First-principles data

Calculations on PbGeCO6 in P2 (at 2.5 GPa) with PBE yield a lattice constant a of 4.753 Å, a lattice constant b of 5.605 Å, a lattice constant c of 5.111 Å, a density of 5.205 g/cm³, a mean distance to the nearest neighbour of 1.590 Å and a shortest distance from C to its first shell of neighbours of 1.390 Å.
Calculations on Ce2YO3 in P-3m1 with PBEsol yield a volume of 14.4 Å³ per atom.
Calculations on AlB7As8 in Pmm2 with PET-MAD-S 1.6+D3(BJ) (machine-learned potential) yield a formation energy of 0.31 eV per atom.
Calculations on ordered Sn$_{0.25}$Si$_{0.25}$Ge$_{0.5}$O$_{2}$ in P2/m, #10 (shear strain of +3.38% between the [001] and [010] directions) with PET-MAD-S 1.6 (machine-learned potential) yield a lowest optical phonon at the zone centre (negative if imaginary) of 149.0 cm⁻¹.
With GLLB-SC, we obtain for h-boron nitride in P6$_{3}$/mmc, #194 (+3% axial strain in the [0001] direction) an electron effective mass of 0.73 electron masses.
Calculations on Ru$_{2}$CoNiAl$_{4}$ in R-3m, #166 (+3.6% axial strain in the [0001] direction) with PBE yield a mean transverse strain of -0.807 %.
With PBE, we obtain for Al$_{3}$PN$_{4}$ in P3m1, #156 (remark: doubtful) a density of states within about 0.4 eV of the Fermi level of 0.121 states/eV per atom.
With r2SCAN, we obtain for GeSi$_{2}$O$_{6}$ in C222, #21 (remark: doubtful: the differences between the cells may be largely numerical noise or rounding) an electron effective mass of 0.53 electron masses.
Calculations on Na2O in Pn-3m with PET-OMAD-S (machine-learned potential) yield a bulk modulus of 34 GPa. As measured, Na2O (Fm-3m) has a bulk modulus of 55.6 GPa (synchrotron powder X-ray diffraction in a diamond anvil cell).
With SCAN, we obtain for NbMo in Cmmm, #65 ((001)-plane biaxial strain: -3%) a density of states within about 0.2 eV of the Fermi level of 0.576 states/eV per atom, a mean Fermi velocity of 7.992 10⁵ m/s, an energy relative to the unstrained cell of 29.91 meV/atom and a mean in-plane stress, positive in tension of -10.13 GPa.
With r2SCAN+rVV10, we obtain for Ga$_{5}$AlAs$_{6}$ in P3m1, #156 a hole mass (harmonic mean over directions) of 0.162 m_e.
With PBE, we obtain for ordered Cd$_{0.5}$Hg$_{0.5}$Te in P3m1, #156 (at p = 4 GPa) a volume of 33.1 Å³ per atom.
Calculations on ordered BaZr$_{0.5}$Ti$_{0.5}$O$_{3}$ in Fm-3m, #225 ((001)-plane biaxial strain: +0.5%) with SCAN yield an electron effective mass of 0.66 electron masses.
Calculations on CoCuMo$_{2}$ in P4/mmm, #123 (constrained to the CoCuAl$_{2}$ lattice) with PBEsol yield a mean distance to the nearest neighbour of 2.492 Å and a mean distance from the Mo site to its 13 nearest neighbours of 2.639 Å.
Calculations on iridium monosilicide in P6$_{3}$mc, #186 with r2SCAN (remark: doubtful: it includes the strain energy of another functional's geometry) yield a formation energy of -0.17 eV per atom. Measurements on IrSi (Pnma) find a formation enthalpy of -127.6 kJ/mol (powder, high-temperature mixing calorimetry).
Calculations on wurtzite aluminum nitride in P6$_{3}$mc, #186 (+3.6% axial strain in the [11-20] direction) with PBE yield a volume of 10.8 Å³ per atom. When unstrained AlN (P63mc) is measured, the volume is 10.43 Å³/atom (diffraction).
With PET-OMat-S (machine-learned potential), we obtain for ordered In$_{0.8}$Al$_{0.2}$P in R3m, #160 a shear modulus (Hill average) of 33.36 GPa and a Young's modulus (Hill average) of 84.88 GPa.
Calculations on Nb$_{3}$MoCo$_{8}$ in P-4m2, #115 (at p = 3 GPa) with PBE yield a lattice constant a of 4.721 Å, a lattice constant c of 6.678 Å, a density of 9.438 g/cm³, a mean distance to the nearest neighbour of 2.475 Å, a shortest distance from Nb to its first shell of neighbours of 2.696 Å and a longest distance from Nb to its first shell of neighbours of 2.937 Å.
Calculations on Au$_{2}$CrF$_{6}$ in P4$_{2}$/mnm, #136 with PBE+U yield a magnetic moment of 0.22 μB per atom.
Calculations on BaPb$_{3}$ in R-3m, #166 (+1% axial strain in the [0001] direction) with LDA yield a lattice constant a of 7.169 Å, a lattice constant c of 25.44 Å, a density of 10.02 g/cm³, a mean distance to the nearest neighbour of 3.336 Å, a shortest distance from Ba to its first shell of neighbours of 3.568 Å and a longest distance from Ba to its first shell of neighbours of 3.630 Å. Experimentally, unstrained BaPb3 (Mg3In type, R-3m) has a density of 9.62 g/cm³ (single crystal, X-ray density, single-crystal X-ray diffraction). Experimentally, unstrained BaPb3 (hR36, R-3m) has a = 7.298, c = 25.765 Å.
Calculations on titania in Fd-3m, #227 with GLLB-SC (remark: doubtful) yield a hole mass (harmonic mean over directions) of 1.689 m_e. As measured, TiO2 (anatase, I41/amd) has a hole mass of 0.8 m_e.
With PBEsol, we obtain for nitratine (sodium nitrate) in R-3c, #167 a volume of 12.4 Å³ per atom. Experiment gives it a volume of 12.48 Å³/atom (293 K, diffraction).
With PBEsol, we obtain for RuNiAl$_{2}$ in P4/mmm, #123 (+1.6% biaxial (001) strain at constant perpendicular cell length) (remark: without LO-TO splitting) a highest zone-center phonon of 383 cm⁻¹.
Calculations on ZrCd$_{3}$ in Pm-3m, #221 with PBEsol yield a density of 8.682 g/cm³, a mean distance to the nearest neighbour of 3.071 Å, a lattice constant a of 4.344 Å and a mean distance from the Cd site to its 12 nearest neighbours of 3.071 Å.
With AM05, we obtain for ordered PbHf$_{0.5}$Zr$_{0.5}$O$_{3}$ in P4/mmm, #123 (at p = 12 GPa) a calculated band gap of 2.41 eV.
With PBEsol+D3(BJ), we obtain for 2H-AuAlO$_{2}$ (remark: doubtful: it includes the strain energy of another functional's geometry) a formation energy of -1.92 eV per atom.
With PBE, we obtain for Tl$_{6}$VNbO$_{8}$ in Amm2, #38 ((001)-plane biaxial strain: +1.6%) an energy relative to the unstrained cell of 0.779 meV/atom and a mean in-plane stress, positive in tension of 0.479 GPa.
With r2SCAN, we obtain for lead metastannate in Pm-3m, #221 (constrained to the PbTiO$_{3}$ lattice) a mean distance to the nearest neighbour of 2.131 Å and a mean distance from the Sn site to its 6 nearest neighbours of 1.968 Å.
Calculations on Au$_{2}$In$_{6}$Sn in P-3m1, #164 (P3m1 site ordering, fraction of unlike pairs = 33%) with PBEsol (remark: doubtful) yield a density of states within about 0.4 eV of the Fermi level of 0.343 states/eV per atom.
Calculations on Cd$_{2}$MgSe$_{3}$ in P3m1, #156 (+3% axial strain in the [1-100] direction) with PBEsol yield an electron effective mass of 0.09 electron masses.
With PBEsol, we obtain for ordered YPd$_{4}$Ga$_{0.5}$Al$_{0.5}$ in Cmmm, #65 a density of 9.156 g/cm³, a mean distance to the nearest neighbour of 2.609 Å, a lattice constant a of 5.431 Å, a lattice constant b of 8.522 Å, a lattice constant c of 8.822 Å and a mean distance from the Pd site to its first shell of neighbours of 2.662 Å.
With PET-OMat-S (machine-learned potential), we obtain for In2Au3Sb5 in R3m (remark: without LO-TO splitting) a highest zone-center phonon of 152 cm⁻¹.